compound & symmetry & case & functional & remark & result & measured \\
\hline
ordered GaP$_{0.4}$As$_{0.6}$ & Cm, No. 8 & +4.5% uniaxial deformation along [100] & DFT-PBE & - & calculated band gap 0.64 eV & unstrained GaP0.4As0.6 (alloy, F-43m): band gap 1.91 eV (300 K) \\
ilmenite-type LiNbO$_3$ & - & - & DFT (LDA) & - & volume 10.6 Å³/atom & volume 11.26 Å³/atom (diffraction) \\
NbSiC2 & P3m1 & +1% uniaxial strain along [11-20] & PET-OMAD-S (machine-learned potential) & - & volume 12.2 Å³/atom & - \\
TaO$_2$H & P4$_2$/mmc, No. 131 & under an applied pressure of 4.5 GPa & DFT-PBE & - & volume 14.1 Å³/atom & - \\
intermetallic Mo$_4$HgPb & C2/m, No. 12 & under an applied pressure of 6 GPa & DFT-PBEsol & - & volume 16.7 Å³/atom & - \\
GaAlN2 & P3m1 & -0.8% biaxial strain in the (0001) plane & PET-OMat-S (machine-learned potential) & - & energy relative to the unstrained cell 1.855 meV/atom; mean in-plane stress, positive in tension -3.443 GPa & - \\
scandium indium aluminum nitride (Sc$_2$InAlN$_4$) & P4/mmm, No. 123 & - & PET-OMAD-S (machine-learned potential) & - & lowest optical phonon at the zone centre (negative if imaginary) -38.89 cm⁻¹ & - \\
1T-TiSe$_2$ & P$\bar{3}$m1, No. 164 & under an applied pressure of 3 GPa & optB88-vdW & - & lowest optical phonon at the zone centre (negative if imaginary) 142.1 cm⁻¹ & - \\
potassium tantalum niobium sulfide (K$_6$TaNbS$_{16}$) & C2, No. 5 & - & MACE-MPA-0 (machine-learned potential) & without LO-TO splitting & highest zone-center phonon 492 cm-1 & - \\
intermetallic La$_3$Al & Pm$\bar{3}$m, No. 221 & - & DFT-PBEsol & - & density of states within about 0.2 eV of the Fermi level 1.234 states/eV per atom & - \\
gallium nitride (GaN) & - & under biaxial strain of +1% in the (0001) plane & DFT-PBE & without LO-TO splitting & highest zone-center phonon 649 cm-1 & unstrained GaN (P63mc): highest zone-centre phonon 692 cm⁻¹ (300 K, inelastic x-ray scattering) \\
lithium vanadium oxide (LiV$_2$O$_4$) & Fd$\bar{3}$m, No. 227 & initial space group Fd-3m & MACE-MPA-0 (machine-learned potential) & - & energy relative to the P21/m structure -55.86 meV/atom & - \\
thiospinel FeNi$_2$S$_4$ & - & under biaxial strain of +0.75% in the (111) plane & DFT-PBEsol & - & lattice constant a 9.265 Å; density 5.036 g/cm³; mean distance to the nearest neighbour 2.140 Å; shortest distance from Fe to its first shell of neighbours 2.087 Å; longest distance from Fe to its first shell of neighbours 2.089 Å; strain normal to the (111) plane -0.817 % & unstrained FeNi2S4 (cubic, Fd-3m): a = 9.464 Å; unstrained FeNi2S4 (violarite, Fd-3m): density 4.8 g/cm³ \\
intermetallic LiAg$_2$Cd & Fm$\bar{3}$m, No. 225 & - & DFT-PBEsol & - & bulk modulus 75 GPa & - \\
Ag2CuIn & P3m1 & at 5 GPa & DFT-PBE & doubtful & mean Fermi velocity 8.920 10⁵ m/s & - \\
Ca$_2$LaCP & P4mm, No. 99 & under an applied pressure of 6 GPa & MACE-MPA-0 (machine-learned potential) & - & volume 21.9 Å³/atom & - \\